{"compound": "RbMgCuTe2", "space_group": "I-4m2", "method": "PBEsol", "remark": "without LO-TO splitting", "highest phonon wavenumber at q = 0 (without LO–TO splitting) [1/cm]": 290}
{"compound": "C10H4I2N4S4", "space_group": "P21/c", "method": "TM", "conduction-band effective mass [m_e]": 1.34}
{"compound": "CF4 phase II", "method": "rev-vdW-DF2", "remark": "doubtful: two programs disagree under rev-vdW-DF2", "mean atomic volume [Å³ per atom]": 13.3, "expt.": "volume = 13.32 Å³/atom (diffraction)"}
{"compound": "Al4 Fe3 Mn2", "space_group": "No. 164", "method": "LDA", "formation enthalpy [eV atom⁻¹]": -0.25}